- MgCdZn₂Se₄ (space group R3m, No. 160): optB88-vdW (remark: doubtful: it includes the strain energy of another functional's geometry) E_form -0.82 eV per atom
- ScYAl₂N₄ (space group P2/m, No. 10): GGA-PBEsol E_form -1.51 eV per atom
- RbICl₂ (rubidium dichloroiodide) (space group P6₃/mmc, No. 194): PBEsol+D3(BJ) E_form -1.32 eV per atom [experiment: RbICl2 (Pnma): formation enthalpy = -491.3 kJ/mol (powder, reaction calorimetry with aqueous silver nitrate)]
- Mo₂InGaO₆ (space group Pm, No. 6): LDA (remark: doubtful: it includes the strain energy of another functional's geometry) E_form -1.63 eV per atom
- Ta2NbCN2 (space group Cm): PET-MAD-S 1.6 (machine-learned potential) E_form -1.10 eV per atom
- Al2Te5 (space group Cmc21): BEEF-vdW E_form -0.32 eV per atom
- Ga4BP5 (space group I-4m2): AM05 (remark: doubtful: it includes the strain energy of another functional's geometry) E_form -0.28 eV per atom
- GdScCu₂O₂Te₂ (space group P4mm, No. 99): MACE-MPA-0 (machine-learned potential) E_form -1.80 eV per atom
- Pt3Cd (space group P4/mmm): BEEF-vdW E_form -0.13 eV per atom
- TaRhPtMn (space group I-4m2, No. 119): r²SCAN E_form -0.63 eV per atom
- GaAl₃N₃P (space group P3m1, No. 156): r²SCAN+rVV10 E_form -0.98 eV per atom
- L12 AuNi₃: r²SCAN+rVV10 E_form 0.12 eV per atom